DFT results

GGA-PBEsol run on TlSnI3 (space group R-3) finished: V/N = 44 Å^3/atom
GGA-PBEsol run on A15 Mo3Al (space group Pm-3n, cubic) finished: DOS near E_F (about ±0.4 eV) = 0.429 states/eV per atom, polycrystalline shear modulus in the Voigt-Reuss-Hill approximation = 131.0 GPa, Young's modulus (Voigt–Reuss–Hill average) = 332.6 GPa, elastic stiffness constant C11 = 460.8 GPa, elastic stiffness constant C12 = 129.9 GPa, elastic stiffness constant C44 = 112.0 GPa
GGA-PBEsol run on In2Ga2P3As (space group R3m, rhombohedral) finished: E_f = -0.3 eV atom⁻¹
HSE06 run on Cd4Pt2InAl (space group P-6m2, hexagonal) finished: E_f = -0.5 eV atom⁻¹
MACE-MPA-0 (machine-learned potential) run on MoAlGe (space group P3212), on the lattice of MoSiGe (remark: without LO-TO splitting) finished: top zone-centre optical mode = 345 cm-1
r²SCAN run on Zr2RuSi2 (space group Immm, orthorhombic), under uniaxial strain of -1% in the [001] direction finished: wavenumber of the lowest-lying optical phonon at the Brillouin zone centre (negative if imaginary) = 153.0 cm-1
LDA run on Cd4SnS3Se2 (space group Imm2), on the lattice of Pb4SnS3Se2 finished: DOS near E_F (about ±0.2 eV) = 0.090 states/eV per atom
PET-OMAD-S (machine-learned potential) run on W2MoSi (space group P42/mmc) (remark: without LO-TO splitting) finished: top zone-centre optical mode = 338 cm-1
HSE06 run on Rb2TlI3 (space group Immm, orthorhombic), -1.5% (001) biaxial strain finished: V/N = 48 Å^3/atom
PET-OMAD-S (machine-learned potential) run on Ca2Os2Ge2C (space group C2/m, monoclinic), +2.4% [010]/[001] shear strain finished: wavenumber of the lowest-lying optical phonon at the Brillouin zone centre (negative if imaginary) = 72.42 cm-1
r²SCAN run on TiGaSi (space group Cmcm, orthorhombic), uniaxial strain ∥ [010]: +1.6%, transverse dimensions constant finished: DOS near E_F (about ±0.2 eV) = 0.496 states/eV per atom, elastic strain energy = 2.128 meV/atom, uniaxial stress σ (positive in tension) = 2.744 GPa
PBEsol+U run on BaMnZnF6 (space group P312) finished: wavenumber of the lowest-lying optical phonon at the Brillouin zone centre (negative if imaginary) = 47.39 cm-1
r2SCAN0 run on Co2GeS4 (space group I-42m) finished: calculated minimum direct band gap = 4.287 eV, largest local magnetic moment (spin contribution) = 2.559 μB
HSE06 run on CsSrCO3F (space group P-6m2, hexagonal), +1.5% (11-20) biaxial strain finished: calculated bandgap = 6.0 eV
BEEF-vdW run on Lu4NbV3Si4 (space group I-42m) finished: V/N = 18 Å^3/atom
r²SCAN run on SrAg2GeS4 (space group I222, orthorhombic) finished: directionally averaged hole effective mass (harmonic mean) = 0.437 m₀
mTASK run on O (space group P42/mnm), at 4.5 GPa finished: largest local magnetic moment (spin contribution) = 0.848 μB
PET-MAD-S 1.6 (machine-learned potential) run on zinc-blende ZnS (space group F-43m), +2% uniaxial strain along [001] finished: V/N = 20 Å^3/atom; vs measured: unstrained ZnS (F-43m): volume = 20.51 Å³/atom (diffraction)
HSE06 run on Sr3GeO (space group Imma, orthorhombic), at the lattice parameters of Ba3GeO finished: calculated bandgap = 0.5 eV
GGA-PBEsol run on Mo6IrPt (space group P4/mmm, tetragonal) finished: elastic stiffness constant C33 = 386.6 GPa, elastic stiffness constant C44 = 167.7 GPa, Poisson's ratio (Hill) = 0.325, polycrystalline longitudinal sound velocity = 5.817 km/s, transverse acoustic velocity v_T in polycrystalline form = 2.965 km/s, θ_D from elastic constants = 400.6 K
r2SCAN+rVV10 run on SnTe (space group Pnma), -3% biaxial strain in the (100) plane, other dimensions held (remark: without LO-TO splitting) finished: top zone-centre optical mode = 141 cm-1
HSE06 run on L12 PtCu3, external pressure of 3 GPa finished: wavenumber of the lowest-lying optical phonon at the Brillouin zone centre (negative if imaginary) = 143.0 cm-1
GGA-PBEsol run on YAg3P (space group P4mm, tetragonal) finished: wavenumber of the lowest-lying optical phonon at the Brillouin zone centre (negative if imaginary) = 93.09 cm-1
rev-vdW-DF2 run on 1T-hafnium(IV) selenide (space group P-3m1, trigonal), under uniaxial strain of -1.5% in the [11-20] direction finished: wavenumber of the lowest-lying optical phonon at the Brillouin zone centre (negative if imaginary) = 93.11 cm-1, directionally averaged lattice thermal conductivity κ_L at 300 K = 7.656 W/m·K, basal-plane (⊥ c) lattice thermal conductivity at T = 300 K = 10.39 W/m·K, phonon thermal conductivity along the c-axis at 300 K = 2.179 W/m·K, isotropic average of the lattice thermal conductivity tensor at 300 K in the absence of isotopic disorder = 7.737 W/m·K